Calculated properties

Crystal & Symmetry & System & experimental value & Theory & Computed band gap [eV] \\
\hline
La3YO & Pm-3m & at 2 GPa & - & AM05 & 0.00 \\
Cl$_4$MoOTl & No. 5 & (100)-plane biaxial strain: -0.75% & - & rVV10 & 0.37 \\
Al$_2$IrPt & No. 67 & - & - & HISS & 0.00 \\
ordered In$_{0.25}$Al$_{0.75}$N & No. 156 & - & - & HSE06 & 2.58 \\
TeZn & No. 156 & - & TeZn (F-43m): band gap 2.26 eV (298 K) & DD-RSH-CAM & 2.57 \\
Ca$_3$O$_4$Zn & No. 65 & [001] axis strained uniaxially by -2.4% & - & HSE06 & 4.60 \\
InN$_4$Sc$_2$Y & No. 65 & - & - & r2SCAN & 1.14 \\
Li$_3$O$_4$Rh & No. 65 & (010)-plane biaxial strain: +1% & - & revPBE0 & 3.00 \\
GaSb & No. 12 & - & GaSb (zincblende, F-43m): band gap 0.7 eV (300 K) & PBEsol & 0.00 \\
AlSr & No. 194 & - & - & HSE06 & 0.00 \\
CSi & No. 44 & under an applied pressure of 10 GPa & CSi (4H, P63mc) at ambient pressure: band gap 3.2 eV (scanning tunnelling spectroscopy) & vdW-DF2 & 1.23 \\
CsSeTeY & No. 160 & - & - & rSCAN & 1.86 \\